Simulation summary

BeZnCd2SeTe3 (space group Cm) / HSE06 hybrid DFT / calculated energy gap 1.71 eV
SrPtO3 (space group R-3), (11-20) surface plane, 8.3 Å slab / HSE06 hybrid DFT / calculated energy gap 2.30 eV
ZrTiSSe3 (space group P1) / DFT-LDA / calculated energy gap 0.00 eV
In4GaP4As (space group Imm2), (100) surface, 4.1 Å film / HSE06 hybrid DFT / calculated energy gap 1.96 eV
Ca2AlSi, (010) surface slab, ~11 Å thick, indexed on the ordered crystal's axes, outermost Ca replaced by Li / DFT-LDA / calculated energy gap 0.00 eV
ScTlGeBr6 (space group P312), (11-20) surface plane, 14.0 Å slab / HSE06 hybrid DFT / calculated energy gap 3.85 eV
Ti2ZrCo3 (space group P4/mmm) / HSE12 / calculated energy gap 0.00 eV
Ag2InGaTe4 (space group I-42m), (100) surface, 15.7 Å film / HISS / calculated energy gap 1.34 eV; vs measured: AgGa0.5In0.5Te2 (alloy, I-42d): band gap 1.16 eV (film, 295 K, optical absorption edge)